Hf2NaO6Tb in Imm2 by DFT-r2SCAN → density 8.25 g/cm³, energy above the convex hull of competing phases 43 meV atom⁻¹
AsSb3 in R3 by r²SCAN+rVV10 → density 6.01 g/cm³, cohesion energy 2.80 eV atom⁻¹
Na2ZnS2 in Ibam, element: Na, temperature: 600, vacancies: 2 by PET-MAD, by classical dynamics (remark: perhaps an upper limit) → log10 of the Na tracer diffusion coefficient (or its upper bound) at 600 K with 2% Na vacancies, from MD with a universal interatomic potential -5.99 cm²/s
H3IO in R3m by diffusion Monte Carlo on cohesion (with LDA's fixed nodes) → diffusion Monte Carlo cohesive energy 2.92 eV atom⁻¹
Cu2F7Tl in Imma by a study of an altermagnet's splitting in HSE06 (with r²SCAN+rVV10's k-mesh correction) (remark: from a coarse k-mesh) → mean altermagnetic spin-splitting energy calculated with the HSE06 hybrid functional 0.051 eV
Ba2ClKS4Sn in I4/mcm by DFT-PBE → density 3.63 g/cm³, energy above the convex hull of competing phases 20 meV atom⁻¹, cohesion energy 3.94 eV atom⁻¹; vs measured: Ba2ClKS4Sn (phase not stated): density 3.924 g/cm³ (calculated from X-ray cell)
Li2O4Zn3 in P-4m2 by DFT-r2SCAN → E_f -1.7 eV atom⁻¹
NO2Tl in P3121 by DFT-PBEsol → cell volume per atom 16 Å^3/atom
Gd2Th5O13 in P1 by DFT-r2SCAN → r2SCAN product of volumetric thermal expansion coefficient and isothermal bulk modulus at 300 K 4.27 MPa/K
CuZr2 in I4/mcm by DFT-PBE → cell volume per atom 19 Å^3/atom; vs measured: CuZr2 (I4/mmm): volume 19.33 Å³/atom (diffraction)
BrI4K5 in R-3m by r²SCAN+rVV10 → net magnetic moment μ 0.0 μB/atom
Fe2O5Ti in C2/c by PBE+U → E_f -2.3 eV atom⁻¹; vs measured: Fe2O5Ti (pseudobrookite, Cmcm): formation enthalpy -1753.5 kJ/mol, or -2.2717 eV/atom (298 K)